{"compound": "8H-SiC", "system": "Si-site Mn (site 2 of 4), 3.12% Mn", "method": "PBEsol+DMFT", "long-time d-shell moment in the paramagnet (maximum over sites) [μB]": 2.976, "max. instantaneous d moment [μB]": 3.281}
{"compound": "monoclinic Cs1 K4 S4 Tl3", "space_group": "Pm, monoclinic", "method": "HSE06", "electron effective mass [mₑ]": 0.63}
{"compound": "tetragonal Co2 Fe3 Ni1", "space_group": "P4mm, tetragonal", "method": "PBEsol", "theoretical energy gap [eV]": 0.00}
{"compound": "monoclinic Nb1 Te4 Zr1", "space_group": "C2/m, monoclinic", "system": "freestanding sheet, 1 layer", "method": "v2-sregTM", "vacuum work function [eV]": 4.75}
{"compound": "PdNiCuSn", "space_group": "Pmmm", "method": "r²SCAN", "unit-cell edge length a [angstrom]": 3.764, "unit cell dimension b [angstrom]": 3.777, "lattice constant c [angstrom]": 3.988}
{"compound": "hexagonal Ga1 Rh1 Zn2", "space_group": "P63/mmc, hexagonal", "system": "neutral Rh-on-Ga antisite, 32-atom cell, from the pure elements", "method": "r²SCAN", "remark": "doubtful", "E_f [eV]": -0.27}
{"compound": "monoclinic C6 Ge4 Si3 Sn3", "space_group": "Cm, monoclinic", "method": "PBEsol", "formation energy [eV/atom]": 0.48}
{"compound": "orthorhombic Ge1 Si1 Ta2", "space_group": "Pmm2, orthorhombic", "system": "neutral Ta-on-Si antisite, 32-atom cell", "method": "r²SCAN", "density of states N(E) averaged over approximately EF ± 0.4 eV [states/eV per atom]": 0.397}
{"compound": "IrS2O8", "space_group": "C2/m", "system": "Cl substituting for O (site 1 of 3), 1 in 24", "method": "r2SCAN+D3(BJ)-ATM", "net spin magnetic moment per cell [μB]": 2, "largest local spin magnetic moment μ_spin [μB]": 0.472}
{"compound": "cubic Cu1 Mg1 Ni1 Y1(1 1 0) surface", "space_group": "F-43m, cubic", "system": "9.2 Å film", "method": "LDA", "remark": "doubtful: the k-mesh, or the interpolation on it, may be too coarse", "density of states N(E) averaged over approximately EF ± 0.2 eV [states/eV per atom]": 0.697}
{"compound": "tetragonal Al4 Cu3 Ru1", "space_group": "P4/mmm, tetragonal", "system": "Al-site Si, 1 in 16", "method": "r2SCAN+D3(BJ)-ATM", "density of states N(E) averaged over approximately EF ± 0.4 eV [states/eV per atom]": 0.312}
{"compound": "CeIr2Ge2", "space_group": "P4/nmm", "system": "(100) surface, 4.2 Å film", "method": "r²SCAN", "net magnetic moment μ [μB/atom]": 0.11}
{"compound": "tetragonal F5 K2 Na1 O1 Ti1", "space_group": "I4mm, tetragonal", "system": "neutral Na-on-K antisite, 30-atom cell, from the pure elements", "method": "LDA", "remark": "doubtful: it includes the strain energy of another functional's geometry", "E_f [eV]": 0.87}
{"compound": "triclinic As1 Bi2 La6 Te3", "space_group": "P-1, triclinic", "system": "Bi-site Ge, 1 in 6", "method": "r²SCAN", "unit-cell edge length a [angstrom]": 4.575, "unit cell dimension b [angstrom]": 9.203, "lattice constant c [angstrom]": 10.27, "mean dopant-site bond length (CN = 6) [angstrom]": 3.080, "relative change in mean atomic volume [%]": -0.835}
{"compound": "hexagonal Pd1 Sn1 U1(10-10) surface", "space_group": "P63/mmc, hexagonal", "system": "8.5 Å film", "method": "r²SCAN", "surface energy σ [J/m²]": 1.26}
{"compound": "monoclinic Al4 As4 Ga1 In1 Sb2", "space_group": "Cm, monoclinic", "method": "GAM", "remark": "doubtful: the gap is so narrow that the bands may be inverted", "electron effective mass [mₑ]": 0.03}
{"compound": "tetragonal Sb1 Sn4 Sr3", "space_group": "I4/mcm, tetragonal", "system": "Sr-site La (11-fold site), 1 in 12", "method": "r2SCAN+SOC", "density of states N(E) averaged over approximately EF ± 0.4 eV [states/eV per atom]": 0.405}
{"compound": "Br6 Ca2 Pb1", "system": "Br-site Cl (next to 1 Ca and 2 Pb) in a sheet, 1 in 18", "method": "PBEsol", "ΔE_sub [eV]": -0.27}
{"compound": "rhombohedral Co2 Ir1 Pt1(10-10) surface", "space_group": "R-3m, rhombohedral", "system": "7.6 Å film", "method": "r²SCAN", "density of states N(E) averaged over approximately EF ± 0.2 eV [states/eV per atom]": 0.918, "spin polarisation of the electronic states near the Fermi level [%]": -50.35, "largest local spin magnetic moment μ_spin [μB]": 2.223}
{"compound": "In2 P1 Sb1", "system": "film with its surfaces parallel to the (110) planes, about 9 Å thick", "method": "HISS", "theoretical lowest direct bandgap [eV]": 1.935}
{"compound": "hexagonal Ir3 Mo1", "space_group": "P63/mmc, hexagonal", "method": "r2SCAN+SOC", "volume [Å³/atom]": 14.4, "observed": "volume = 14.29 Å³/atom (diffraction)"}
{"compound": "monoclinic I1 S2 Sb1 Sr1(1 1 0) surface", "space_group": "P21/m, monoclinic", "system": "8.4 Å film", "method": "HSE06", "electron affinity (EA) [eV]": 3.65}
{"compound": "C1 Ca1 N1 Ni1", "system": "film with its surfaces parallel to the (100) planes, about 9 Å thick (on the ordered crystal's own axes), with Pb for the outermost Ca", "method": "HSE06", "vacuum work function [eV]": 3.84}
{"compound": "orthorhombic Cu3 Ni1(0 0 1) surface", "space_group": "Pmmn, orthorhombic", "system": "17.2 Å film", "method": "r2SCAN+rVV10", "density of states N(E) averaged over approximately EF ± 0.2 eV [states/eV per atom]": 0.425}
{"compound": "orthorhombic Pu1 Si1", "space_group": "Pnma, orthorhombic", "method": "PBEsol", "net magnetic moment μ [μB/atom]": 2.87, "observed": "saturation moment per atom = 0.165 μB (saturation magnetisation)"}
{"compound": "tetragonal K1 Mg2 Na1 P2", "space_group": "P4mm, tetragonal", "system": "P-site Te (site 2 of 2), 1 in 8", "method": "mTASK", "remark": "doubtful: the k-mesh, or the interpolation on it, may be too coarse", "net spin magnetic moment per cell [μB]": 1, "largest local spin magnetic moment μ_spin [μB]": 0.025}
{"compound": "Co2NiAl3", "space_group": "P4/mmm", "system": "(101) surface, 10.7 Å film", "method": "r²SCAN", "vacuum work function [eV]": 4.07}
{"compound": "tetragonal B2 Fe1 Mn2", "space_group": "P4/mbm, tetragonal", "method": "r²SCAN", "density of states N(E) averaged over approximately EF ± 0.4 eV [states/eV per atom]": 0.485, "spin polarisation of the electronic states near the Fermi level [%]": 34.91, "largest local spin magnetic moment μ_spin [μB]": 2.452}
{"compound": "orthorhombic Cu1 Mn1 Se3 Sr1(1 1 0) surface", "space_group": "Cmcm, orthorhombic", "system": "3.7 Å film", "method": "PBEsol", "surface energy σ [J/m²]": 0.46}
{"compound": "monoclinic As3 Ga2 In2 P1", "space_group": "C2, monoclinic", "method": "HSE06", "theoretical widest DOS gap near the Fermi level EF [eV]": 1.044, "theoretical gap between the highest occupied and lowest unoccupied levels [eV]": 1.044}
{"compound": "orthorhombic Mo1 O8 Sr4 W1", "space_group": "Cmmm, orthorhombic", "method": "MS2", "remark": "doubtful: it includes the strain energy of another functional's geometry", "formation energy [eV/atom]": -2.63}
{"compound": "triclinic Hf4 S2 Se10 Ti1 Zr1", "space_group": "P1, triclinic", "method": "PET-OMAD-S (machine-learned potential)", "remark": "doubtful: it includes the strain energy of another functional's geometry", "formation energy [eV/atom]": -1.33}